DFT results

As measured, Ti2SnC (P63/mmc) has a = 3.16, c = 13.68 Å.
Q: What does PBE+D3 give for Ti2SnC MAX phase in P63/mmc?
A: The lattice constant a is 3.134 Å and the lattice constant c is 13.628 Å.

Measurements on VBO3 (R-3c) find a net moment of 0.362 μB/atom (from static magnetisation).
Task: estimate the BEEF-vdW result for calcite-type VBO₃ in R3̄c.
Answer: net magnetic moment 0.4 μB/atom

Task: estimate the revPBE+D3 result for rhombohedral NaYbS₂ in R3̄m.
Answer: spin moment of Yb 0.53 μB

When Tl6SeI4 (P4/mnc) is measured, the band gap is 1.86 eV (tetragonal, direct).
Task: estimate the HSE06, corrected for spin-orbit coupling result for tetragonal Tl₆SeI₄ in P4/mnc.
Answer: theoretical least direct gap 2.00 eV

In experiments on AsI3 (R-3), the band gap is 2.31 eV (90 K, indirect, optical absorption).
Task: estimate the G0W0 from r2SCAN, plus r2SCAN's shift by spin-orbit coupling result for rhombohedral AsI₃ in R3̄ (cell and ions relaxed in r2SCAN+rVV10).
Answer: theoretical band gap 2.8 eV

Task: estimate the B3LYP result for monoclinic CsLaP₄O₁₂ in P2₁.
Answer: lattice constant a 7.335 Å, lattice constant b 9.422 Å, lattice constant c 8.975 Å and cell angle β 99.36 degrees

Measurements on RbPSe6 (Pca21) find a = 11.776, b = 6.858, c = 11.46 Å (293 K, diffraction, on the paper's own axes).
Task: estimate the r2SCAN meta-GGA result for orthorhombic RbPSe₆ in Pca2₁.
Answer: lattice constant a 12.014 Å, lattice constant b 6.980 Å and lattice constant c 11.670 Å

Task: estimate the RPBE result for A15 Cr3Ga in Pm-3n.
Answer: spin moment of Cr 0.00 μB

Experiment gives NaBr (Fm-3m) a bulk modulus of 20.7 GPa (adiabatic).
Task: estimate the PBE+D3 result for rock-salt NaBr in Fm-3m.
Answer: bulk modulus 23 GPa

Measurements on Tl6SI4 (P4/mnc) find a volume of 36.69 Å³/atom (293 K, diffraction).
Task: estimate the HSEsol result for tetragonal Tl₆SI₄ in P4/mnc.
Answer: volume 37 Å³/atom

Q: What does HSE06 hybrid DFT give for YAH (YAlO₃) (r2SCAN-optimized structure)?
A: The theoretical band gap is 5.3 eV.

In experiments on K2Mg(CO3)2 (R-3m), the bulk modulus is 57 GPa (single crystal, synchrotron single-crystal XRD in a diamond-anvil cell).
Task: estimate the PET-MAD, Reuss's bound at 300 K, on a structure that the potential relaxed and DFT didn't result for K2Mg(CO3)2 in R-3m.
Answer: bulk modulus 48 GPa

Q: What does B3LYP give for cubic LaB₆ in Pm3̄m?
A: The theoretical band gap is 0.0 eV.

When CdIn2O4 (Fd-3m) is measured, a = 9.167 Å (spinel).
Task: estimate the RPBE result for cubic spinel CdIn₂O₄.
Answer: lattice constant a 9.409 Å

Experiment gives RhAs3 (Im-3) a bulk modulus of 130 GPa (skutterudite).
Q: What does rVV10 give for RhAs3 in Im-3?
A: The bulk modulus is 107 GPa.

Q: What does RPBE give for xenotime YPO₄ (remark: the highest of several in any direction)?
A: The LO phonon at Γ is 1115 cm⁻¹.

As measured, BN (F-43m) has a formation enthalpy of -266.9 kJ/mol, or -1.383 eV/atom (powder, 298.15 K, fluorine bomb calorimetry).
Task: estimate the r2SCAN0 result for cubic BN in F4̄3m.
Answer: formation energy -1.4 eV/atom

Task: estimate the r2SCAN+D4 result for Ba3V2O8 in R-3m (remark: the highest polar mode's).
Answer: TO phonon at Γ 875 cm⁻¹

In experiments on HfO2 (P21/c), the formation enthalpy is -1145 kJ/mol (298 K, Barin thermochemical tables).
Task: estimate the RPA result for baddeleyite-type HfO₂ (r2SCAN-optimized structure).
Answer: formation energy -3.8 eV/atom

Measurements on Cs2CrO4 (Pnma) find a formation enthalpy of -1430 kJ/mol (298 K, thermochemical tables).
Q: What does optB88-vdW give for orthorhombic Cs₂CrO₄ in Pnma?
A: The formation energy is -2.3 eV/atom.

When ZrNi (Cmcm) is measured, the formation enthalpy is -101 kJ/mol (298 K, direct synthesis calorimetry).
Q: What does PBE0 give for B33 ZrNi in Cmcm?
A: The formation energy is -0.4 eV/atom.

Task: estimate the BEEF-vdW result for cubic HoIr in Pm3̄m (remark: 4f moments left out).
Answer: spin moment of Ir 0.00 μB

When Dy2S3 (Pnma) is measured, the volume is 21.38 Å³/atom (diffraction).
Q: What does r2SCAN+D3 give for alpha-Dy₂S₃?
A: The volume is 21 Å³/atom.

Q: What does r2SCANh give for strontiofluorite (SrF₂) (r2SCAN-optimized structure)?
A: The theoretical band gap is 8.6 eV.

When RbBr (Fm-3m) is measured, the static permittivity is 5 (rock salt).
Q: What does r2SCAN+rVV10 give for rocksalt RbBr?
A: The static dielectric constant is 4.

In experiments on AgF (Fm-3m), the volume is 14.89 Å³/atom (diffraction).
Task: estimate the r2SCAN meta-GGA result for B1 AgF.
Answer: volume 15 Å³/atom

Measurements on InNbO4 (P2/c) find a volume of 11.96 Å³/atom (diffraction).
Task: estimate the RPBE result for wolframite InNbO₄.
Answer: volume 13 Å³/atom

Task: estimate the r2SCAN+rVV10 result for ulexite (NaCaB₅O₆(OH)₆·5H₂O).
Answer: bulk modulus 44 GPa

In experiments on V2O3 (R-3c), the volume is 9.86 Å³/atom (diffraction).
Task: estimate the PBE+D3 result for corundum-type V2O3 in R-3c.
Answer: volume 10 Å³/atom

As measured, ZrO2 (P21/c) has a formation enthalpy of -1100.6 kJ/mol (baddeleyite, 298 K).
Q: What does PBE0 give for baddeleyite (ZrO₂)?
A: The formation energy is -3.6 eV/atom.

Q: What does r2SCAN meta-GGA give for monoclinic Ca₂AlTaO₆ in P2₁/c?
A: The electronic permittivity is 4.00.

Experiment gives FePS3 (C2/m) a highest zone-centre phonon of 580 cm⁻¹ (at room temperature, by Raman scattering, on a single crystal).
Q: What does PBE+U give for FePS3 in C2/m (remark: without LO-TO splitting)?
A: The highest zone-center phonon frequency is 552 cm-1.